First-principles data

Calculations on a (110) film of AlRu (about 8 Å thick, with Ti for the outermost Al) with PW91 yield a work function of 4.78 eV.
Calculations on the (001) surface of TaMo2 (Cmcm) (9.0 Å film) with WC yield a work function of 4.29 eV.
Calculations on a (111) thin film of Mo (molybdenum) (thickness ≈ 10 Å, Ag substituted for the outermost Mo) with r²SCAN yield a work function of 4.01 eV.
Calculations on the (100) facet of NbAs (niobium monoarsenide) (I4₁md, no. 109) (t_film = 3.5 Å) with PBEsol yield a work function of 4.90 eV.
In experiments on HfN (Fm-3m), the work function is 3.7 eV. With LDA, we obtain for the (001) rock-salt hafnium mononitride surface (Fm-3m, no. 225) (t_film = 11.4 Å) a work function of 2.40 eV.
Calculations on the (100) facet of Ti₂NbN₃ (titanium niobium nitride) (C2/m, no. 12) (t_film = 6.5 Å) with PBE yield a work function of 2.72 eV.
Calculations on the (110) facet of MnAl (manganese aluminum) (P4/mmm, no. 123) (t_film = 15.5 Å) with PBEsol yield a work function of 4.62 eV.
Measurements on the (001) surface of Fe (Im-3m) find a work function of 4.67 eV ((001) face). With PBE, we obtain for the (001) surface of bcc Fe (Im-3m) (15.6 Å film) a work function of 3.90 eV.
As measured, CuO (tenorite, C2/c) has a work function of 5.3 eV. With PBEsol, we obtain for the (101) surface of CuO (P42/mmc) (7.6 Å film) a work function of 5.46 eV.
With PBE, we obtain for the (11-20) facet of CuMnSe₂ (copper manganese selenide) (R-3m, no. 166) (t_film = 5.6 Å) a work function of 4.44 eV.
In the lab, WN (phase not stated) shows a work function of 5 eV (capacitor top electrode material). With r²SCAN+SOC, we obtain for the (10-10) facet of WN (tungsten mononitride) (P6₃mc, no. 186) (t_film = 7.5 Å) a work function of 4.36 eV.
Calculations on the (100) surface of AgPt3Au2 (C2) (9.3 Å film) with rev-vdW-DF2 yield a work function of 5.76 eV.
With PBEsol, we obtain for the (110) facet of MnFe intermetallic (P4/mmm, no. 123) (t_film = 3.4 Å) (remark: doubtful) a work function of 4.77 eV.
Calculations on a selenium dopant on a tellurium site (next to 1 La and 4 Lu) in a sheet of LuLaTe₆ (lutetium lanthanum telluride) (doped with 16.7% selenium, biaxially strained in-plane by +2.4%) with revPBE yield a work function of 5.26 eV.
As measured, NiSi (Pnma) has a work function of 4.84 eV (approximate value). Calculations on the (100) facet of NiSi (nickel monosilicide) (Pmmn, no. 59) (t_film = 5.9 Å) with r²SCAN yield a work function of 4.97 eV.
Experiment gives Ru (hcp, P63/mmc) a work function of 4.71 eV (298 K). Calculations on the (111) facet of Ru (ruthenium metal) (Fm-3m, no. 225) (t_film = 10.9 Å) with optB88-vdW yield a work function of 5.24 eV.
Experiment gives Cr (Im-3m) a work function of 4.5 eV (in vacuum). With optB88-vdW, we obtain for the (110) surface of Cr (Im-3m) (8.0 Å film) (remark: doubtful) a work function of 5.09 eV.
With rev-vdW-DF2, we obtain for the (11-20) CNNbZr surface (R3m, no. 160) (t_film = 8.0 Å) a work function of 3.56 eV.
With r²SCAN, we obtain for the (010) facet of TiMoGe₂ (titanium molybdenum germanide) (P-6m2, no. 187) (t_film = 6.1 Å) a work function of 3.83 eV.
With PBEsol, we obtain for the (10-10) surface of NiAs-type VP (P63/mmc) (10.7 Å film) a work function of 4.80 eV.
With PBE, we obtain for the (11-20) facet of CaAl₂Si₂ (calcium aluminum silicide) (P-3m1, no. 164) (t_film = 6.2 Å) a work function of 3.91 eV.
Calculations on the (11-20) AsBGaSb surface (R3m, no. 160) (t_film = 5.7 Å) with LDA yield a work function of 5.17 eV.
Calculations on a neutral sulfur vacancy (3-fold site) in a sheet of ordered Sc₂S₁.₅Se₁.₅ (20-atom supercell) with r²SCAN (remark: doubtful) yield a work function of 4.78 eV.
Calculations on the (010) facet of InS (indium(II) sulfide) (Pnnm, no. 58) (t_film = 5.3 Å) with PBE yield a work function of 4.68 eV.